Simulation summary

## Ru2Al3 (I4/mmm), Li(Ru), 1-in-18 replacement
r²SCAN results
a: 3.077 angstrom
unit-cell edge length c: 14.34 angstrom
doped-site bond distance d_avg, averaged over the 14 nearest neighbours: 2.801 angstrom
relative change in volume per atom: 0.378 %

## ScPtIn2 (Cmcm), (001) face, 11.4 Å thin film
r2SCAN+SOC results
near-Fermi-level density of states (DOS, window half-width ≈ 0.2 eV): 0.540 states/eV per atom

## InSbS (C2/m), Te substituting for S, 1 in 12
HSE06+D3(BJ) results
remark: doubtful: it includes the strain energy of another functional's geometry
substitution energy: 0.76 eV

## ordered SnGe1.5Si0.5N4 (Imm2), neutral V(Sn), 28-atom supercell
GGA-PBEsol results
calculated occupied-unoccupied gap: 0.000 eV

## SrMgAl3 (I-4m2), neutral V(Al) (4-fold site), 45-atom supercell
optB88-vdW results
near-Fermi-level density of states (DOS, window half-width ≈ 0.4 eV): 0.360 states/eV per atom

## VMoTaO6 (P-42_1m), (001) face, 17.1 Å thin film
GGA-PBEsol results
near-Fermi-level density of states (DOS, window half-width ≈ 0.2 eV): 0.276 states/eV per atom

## ordered In0.875Al0.125 (Fm-3m)
r²SCAN results
a: 9.301 angstrom

## VMo2TaS8 (P-6m2), neutral Ta(i), 36-atom supercell
HSE06+D3(BJ) results
M_tot per cell: 5.085 μB
maximum site-projected spin moment: 1.210 μB

## Hf2In5 (P4/mbm)
r²SCAN results
heat of formation: -0.25 eV/atom

## RhCo2 (P4/nmm), (101) face, 10.0 Å thin film
LDA results
remark: doubtful: it includes the strain energy of another functional's geometry
surface energy: 3.11 J m⁻²

## MgZr2Au3, (101) film, ~12 Å slab cut parallel to {301} of the tetragonal parent structure, with Cu occupying the outermost Au sites
r²SCAN results
near-Fermi-level density of states (DOS, window half-width ≈ 0.2 eV): 0.763 states/eV per atom

## TaOCl2Br (C2/m), Se substituting for Cl (2-fold site), 1 in 12
LDA results
remark: doubtful
calculated width of the largest electronic gap close to EF: 1.326 eV

## Ag2HgSiS3Se (Cm)
r2SCANh results
calculated width of the largest electronic gap close to EF: 1.304 eV
calculated occupied-unoccupied gap: 1.304 eV

## Ca2CuGa3Al4 (C222), Hg(Ga) (5-fold site), 1-in-9 replacement
r2SCAN+SOC results
near-Fermi-level density of states (DOS, window half-width ≈ 0.4 eV): 0.252 states/eV per atom

## Si3C2Ge (Pmn21), neutral C interstitial, 24-atom cell
optB86b-vdW results
near-Fermi-level density of states (DOS, window half-width ≈ 0.4 eV): 0.145 states/eV per atom

## BaSrZnWO6 (F-43m), neutral Zn(Sr), 40-atom supercell
HSE06 results
remark: doubtful: the cell's symmetry or starting geometry may have kept it from a lower structure
calculated width of the largest electronic gap close to EF: 2.567 eV
calculated occupied-unoccupied gap: 2.567 eV
measured: undoped BaSrZnWO6 (Fm-3m): band gap 3.5 eV (powder, 295 K, diffuse reflectance)